Simulation summary

When MgAl2SnO6 (space group R3) is calculated with SevenNet-l3i5 (machine-learned potential), the cell volume per atom is 10.1 Å3/atom.
When Cl3 I1 Pt1 (space group C2/m, No. 12) is calculated with r2SCAN+D3(BJ), the cell volume per atom is 25.1 Å3/atom.
We ran MACE-MPA-0 (machine-learned potential) on Co1 Ni1 Ta1 (space group P63/mmc, No. 194) and found that its cell volume per atom is 13.0 Å3/atom.
When ordered ScAs0.75Sb0.25 (space group Cmmm, No. 65) is calculated with DFT (PBEsol), the cell volume per atom is 21.0 Å3/atom.
When ordered Cd0.2Hg0.4Zn0.4Se (space group I-4m2, No. 119) ((001) in-plane biaxial strain of -1%) is calculated with vdW-DF-cx, the cell volume per atom is 26.0 Å3/atom.
When Nb5 S6 Ta1 (space group P-31m, No. 162) ((0001) in-plane biaxial strain of +3%) is calculated with DFT-LDA, the cell volume per atom is 15.6 Å3/atom.
We ran r2SCAN meta-GGA on Ge1 Hf1 N1 Zr1 (space group P-6m2, No. 187) and found that its cell volume per atom is 15.5 Å3/atom.
When Be1 Cd2 Hg2 Te5 (space group P1, No. 1) is calculated with mBEEF, the cell volume per atom is 32.0 Å3/atom.
We ran GFN1-xTB (tight binding) on Ge2 Si3 Sn1 (space group P3m1, No. 156) (uniaxially strained by -0.8% along [0001]) and found that its cell volume per atom is 24.0 Å3/atom.
When tetragonal zircon bismuth vanadate ((001) in-plane biaxial strain of +2.25%) is calculated with vdW-DF-cx, the cell volume per atom is 15.2 Å3/atom. Experiment gives unstrained BiVO4 (I41/amd) a volume of 14.63 Å³/atom (diffraction).
When Zr2AuCu (space group Pmm2) is calculated with r2SCAN meta-GGA, the cell volume per atom is 18.6 Å3/atom.
When ZrPdCu4 (space group F-43m) is calculated with DFT (PBEsol), the cell volume per atom is 13.2 Å3/atom.
When rutile iridium oxide is calculated with PET-OMAD-S (machine-learned potential), the cell volume per atom is 10.5 Å3/atom. Experiment gives it a volume of 10.68 Å³/atom (diffraction).
When B19 MoIr is calculated with DFT (PBEsol), the cell volume per atom is 14.5 Å3/atom. Measurements on it find a volume of 14.64 Å³/atom (diffraction).
We ran r2SCAN+D3(BJ) on K2 S4 Sn1 Sr1 (space group I-42m, No. 121) and found that its cell volume per atom is 26.2 Å3/atom.
We ran DFT (PBEsol) on Ni2CuAl3 (space group P2/m) and found that its cell volume per atom is 12.1 Å3/atom.
We ran DFT-LDA on Br3 Cl1 Cs2 Hg1 (space group Immm, No. 71) ((100) in-plane biaxial strain of +1%) and found that its cell volume per atom is 35.9 Å3/atom.
When C1 Ge1 O6 Sn1 (space group P312, No. 149) is calculated with revPBE0, the cell volume per atom is 9.0 Å3/atom.
When L11-ordered AuCu is calculated with MACE-MPA-0 (machine-learned potential), the cell volume per atom is 15.4 Å3/atom. In experiments on AuCu (P4/mmm), the volume is 14.39 Å³/atom (diffraction).
When WRuCo2 (space group I-4m2) is calculated with HSE06 hybrid DFT (remark: doubtful), the cell volume per atom is 13.0 Å3/atom.
We ran DFT (PBEsol) on Al1 Fe1 Ga1 (space group I4mm, No. 107) and found that its cell volume per atom is 12.5 Å3/atom.
We ran WC on Bi2 Cs2 O5 (space group P1, No. 1) and found that its cell volume per atom is 23.7 Å3/atom.
When WFe (space group Cmmm) is calculated with r2SCAN meta-GGA, the cell volume per atom is 13.0 Å3/atom.
We ran Stillinger-Weber (force field) on Hg4Se3Te (space group P3m1) and found that its cell volume per atom is 29.5 Å3/atom.
We ran HSE03 on ordered Ta1.75Nb0.25Mo (space group I4/mmm, No. 139) and found that its cell volume per atom is 17.1 Å3/atom.
When ordered Mg0.2Hg0.8S0.2Te0.8 (space group I-4m2, No. 119) (pressurized to 3 GPa) is calculated with r2SCAN meta-GGA, the cell volume per atom is 31.1 Å3/atom.
When Cd4 S2 Sn1 Te3 (space group R3m, No. 160) is calculated with HSE06 hybrid DFT, the cell volume per atom is 32.6 Å3/atom.
We ran DFT (PBEsol) on Sc3Au2Rh (space group P4/mmm) and found that its cell volume per atom is 18.0 Å3/atom.
We ran MS1 on Au1 Sn2 (space group I4/mcm, No. 140) and found that its cell volume per atom is 23.1 Å3/atom. Experimentally, Au1 Sn2 (Pbca) has a volume of 23.88 Å³/atom (diffraction).
We ran GFN1-xTB (tight binding) on B5N2P2As (space group I-4m2) (-2% uniaxial strain along [001]) and found that its cell volume per atom is 9.7 Å3/atom.
We ran PET-OMat-S (machine-learned potential) on Ag1 Tb1 Te2 (space group P-421m, No. 113) and found that its cell volume per atom is 30.1 Å3/atom.
We ran BLYP on Ge1 V1 Zn1 (space group P4/nmm, No. 129) and found that its cell volume per atom is 16.1 Å3/atom.